Computed values

DFT-r2SCAN run on fcc Co, -2% strain applied along the [001] axis finished: density of states within about 0.2 eV of the Fermi level = 0.697 states/eV per atom, mean Fermi velocity = 5.313 10⁵ m/s, spin polarisation near the Fermi level = -66.25 %, largest spin moment on one atom = 1.983 μB [lab value: Co (cubic close-packed (fcc), nanocrystalline, Fm-3m): ordered moment = 1.8 μB (film, 21.6 nm, for Co, 300 K, SQUID magnetometry)]